Calculations on Lu<sub>2</sub>AgNaTe<sub>4</sub> (R3m, rhombohedral) with HSE06 yield a volume of 31.2 Å3/atom.

Experiment gives FePO4 (P3121) a volume of 13.62 Å³/atom (173 K, diffraction). Calculations on alpha-quartz-type ferric phosphate (P3<sub>1</sub>21, trigonal) with r2SCAN yield a volume of 13.8 Å3/atom.

With HSE06, we obtain for AgCd3SeI5 (Cm, #8) a volume of 41.3 Å3/atom.

Calculations on ordered Mg<sub>0.75</sub>Zn<sub>0.25</sub>Se (I-42m, tetragonal) with HSEsol yield a volume of 25.0 Å3/atom.

Calculations on MgCu<sub>2</sub>Tl<sub>2</sub>O<sub>4</sub> (I4/mmm, tetragonal) with r2SCAN+rVV10 yield a volume of 16.4 Å3/atom.

With r2SCAN, we obtain for SnLa<sub>2</sub>Ge<sub>2</sub> (P4/mbm, tetragonal) a volume of 26.6 Å3/atom.

With r2SCAN, we obtain for ScSbTe (P4/nmm, tetragonal) a volume of 25.6 Å3/atom.

Calculations on Na2FeO3 (Cmc21) with r2SCAN yield a volume of 13.6 Å3/atom.